First-principles data

K (Im-3m) by r²SCAN → volume 76.1 Å³ per atom [measured: volume 72.23 Å³/atom (78 K, diffraction)]
MnPS3 (C2/m), two-dimensional structure, 2 monolayers by r²SCAN+rVV10 (remark: not the ground state) → ionization potential 5.70 eV
CdI2-type MgBr2 (P-3m1), Se_Br, 1-in-18 doping, with -0.5% equibiaxial strain parallel to (0001) by r²SCAN+D3(BJ) (remark: doubtful: it includes the strain energy of another functional's geometry) → substitution energy 2.80 eV
Pd2TeSe3 (P2_1) by GGA-PBEsol → lattice constant a 6.261 Å, lattice constant b 6.251 Å, lattice constant c 6.270 Å, density 7.814 g/cm³, mean distance to the nearest neighbour 2.560 Å, β of the conventional cell 90.91 °
Cd2HgZnTe4 (P3m1), Hg_Zn^{×}, 32-atom supercell, referenced to the pure elements by GGA-PBEsol → defect formation energy 0.40 eV
Cu3Au-type PtCu3 by r²SCAN → density of states within about 0.2 eV of the Fermi level 0.422 states/eV per atom
TaNbC2 (P-6m2), (11-20) slab, film thickness 7.3 Å by RPBE → density of states within about 0.2 eV of the Fermi level 0.513 states/eV per atom
Co2Cu (I4/mmm), (110) surface, 3.6 Å film by GGA-PBE → work function 4.73 eV
GaAlP2 (R3m), (11-20) slab, film thickness 5.8 Å by PET-OMAD-S (machine-learned potential) → surface energy 0.99 J/m²
CdHgTe2 (R3m), (11-20) slab, film thickness 4.6 Å by PBE+D3(BJ) → ionization potential 5.12 eV
Cr2NCl (P3m1), (11-20) surface, 6.3 Å film by GGA-PBEsol → work function 4.65 eV
β-MoGe2 (I4/mmm), neutral Ge vacancy, 27-atom cell, Ge-rich by GGA-PBE → defect formation energy 1.80 eV